Calculated properties

Task: estimate the HSE06 result for TbMnO₃ (Pnma).
Answer: cell parameter a 5.881 Å, length of lattice vector b 7.332 Å and cell parameter along the c axis 5.281 Å
Experiment gives TbMnO3 (Pnma) a = 5.293, b = 5.838, c = 7.403 Å (orthorhombic distorted perovskite, 300 K, Pbnm setting, diffraction, on the paper's own axes).

Q: What does HSE06 give for CaZnOS (P6₃mc)?
A: The volume per atom is 17 Å^3/atom.

Q: What does vdW-DF-cx give for niningerite (MgS)?
A: The calculated band gap Eg is 2.9 eV.

Q: What does BEEF-vdW give for FeB-type YPt?
A: The volume per atom is 23 Å^3/atom.

Q: What does HSE06 give for rock-salt LaSb (Fm-3m)?
A: The cell parameter a is 6.534 Å.
Measurements on it find a = 6.49 Å (powder, X-ray diffraction).

Task: estimate the B3LYP result for Zn₂P₂S₆ (C2/m) (remark: it relaxed far from the starting structure).
Answer: cell parameter a 6.092 Å, length of lattice vector b 10.553 Å, cell parameter along the c axis 11.131 Å and β 102.96 degrees
Experimentally, Zn2P2S6 (C2/m) has a = 5.98, b = 10.347, c = 6.806 Å (295 K, powder XRD, on the paper's own axes).

Task: estimate the r²SCAN+D3 result for Eu₃Fe₅O₁₂ (Ia-3d).
Answer: modulus of elasticity in shear (isotropic) 72.1 GPa, polycrystalline Young's modulus E 187 GPa, isotropic Poisson's ratio 0.299, elastic tensor component C11 259 GPa, elastic tensor component C12 104 GPa and elastic tensor component C13 104 GPa
As measured, it has a shear modulus of 74.5 GPa (garnet, 298 K, Hill average of single-crystal stiffnesses), a Young's modulus of 192.6 GPa (garnet, 298 K, Hill average of single-crystal stiffnesses), a Poisson's ratio of 0.293 (garnet, 298 K, Hill average of single-crystal stiffnesses), a C11 of 251 GPa (ultrasonic velocities) and a C12 of 107 GPa (ultrasonic velocities).

Task: estimate the DD-r²SCANH with spin-orbit coupling result for olivine-type Cd₂GeO₄ (Pnma) (on the r2SCAN structure).
Answer: calculated band gap Eg 4.0 eV
When it is measured, the band gap is 3.15 eV (powder, photoelectrolysis spectra).

Task: estimate the vdW-DF3-opt2 result for Zn₂MoO₄(TeO₃) (P2₁).
Answer: volume per atom 14 Å^3/atom
Experimentally, Zn2MoO4(TeO3) (P21) has a volume of 14.14 Å³/atom (293 K, diffraction).

Q: What does vdW-DF2 give for MnIrSn (F-43m) (remark: in its own antiferromagnetic order)?
A: The total magnetic moment per atom is 0.0 μB per atom.

Q: What does vdW-DF3-opt2 give for Nb₃Se₅Cl₇ (P2₁/m)?
A: The cell parameter a is 7.549 Å, the length of lattice vector b is 12.627 Å, the cell parameter along the c axis is 8.025 Å and the β is 106.91 degrees.

Task: estimate the PBEsol with its own U and V result for spinel CdCr₂Se₄ (Fd-3m) (on the r2SCAN structure).
Answer: calculated band gap Eg 0.1 eV
In experiments on it, the band gap is 1.3 eV (spinel, 298 K, approximate).

Task: estimate the RPBE result for Bi2Mo2O9 (P21/c) (remark: the highest of several in any direction).
Answer: zone-centre longitudinal optic mode frequency 917 cm^-1

Q: What does HSE06+D3 give for Cs₂AgBiCl₆ double perovskite?
A: The volume per atom is 31 Å^3/atom.
Experimentally, it has a volume of 31.43 Å³/atom (293 K, diffraction).

Q: What does G0W0@PBE give for 1:2 ordered perovskite Ba₃MgTa₂O₉ (on the r2SCAN structure)?
A: The calculated minimum vertical gap between the valence and conduction bands is 5.45 eV.

Q: What does r²SCAN+rVV10 give for EuIn₂As₂ (P6₃/mmc)?
A: The volume per atom is 27 Å^3/atom.
Experiment gives it a volume of 27.42 Å³/atom (90 K, diffraction).

Q: What does BEEF-vdW give for rutile-type RuO₂?
A: The total magnetic moment per atom is 0.0 μB per atom.

Task: estimate the r²SCAN+rVV10 result for rock-salt NaH.
Answer: crystal cohesive energy 2.03 eV atom⁻¹
In experiments on it, the cohesive energy is 91.7 kcal/mol (atomization energy per formula unit).

Q: What does r2SCAN give for Ga2Sn2S5 (Pna21)?
A: The calculated minimum vertical gap between the valence and conduction bands is 2.06 eV.

Task: estimate the r²SCAN+D3 result for L12 FePt₃ (Pm-3m).
Answer: cell parameter a 3.867 Å
When it is measured, a = 3.9 Å (cP4).

Task: estimate the PBE result for GdAs (Fm-3m).
Answer: spin magnetic moment μS on the gadolinium atom 6.94 μB

Q: What does PBEsol give for B27 FeB?
A: The formation energy per atom is -0.4 eV atom⁻¹.
Measurements on it find a formation enthalpy of -71.13 kJ/mol (298 K).

Q: What does r²SCANh give for Ca₅(PO₄)₃F (P6₃/m)?
A: The modulus of elasticity in shear (isotropic) is 45.4 GPa, the polycrystalline Young's modulus E is 118 GPa, the isotropic Poisson's ratio is 0.295, the elastic tensor component C11 is 154 GPa, the elastic tensor component C12 is 49.4 GPa and the elastic tensor component C13 is 67.7 GPa.
Experiment gives Ca5(PO4)3F (P63/m) a shear modulus of 46.4 GPa (fluorapatite, mineral, ultrasonic), a Young's modulus of 120 GPa (apatite, powder, natural mineral, isotropic compact, extrapolated from high pressure to full density, ultrasonic wave propagation), a Poisson's ratio of 0.27 (fluorapatite, isotropic polycrystal average), a C11 of 143.4 GPa (fluorapatite, single crystal, 298 K), a C12 of 46 GPa (fluorapatite, 298 K) and a C13 of 63.11 GPa (ultrasonic).

Task: estimate the vdW-DF-cx result for Cu2ZnGeSe4 (I-4).
Answer: formation energy per atom -0.3 eV atom⁻¹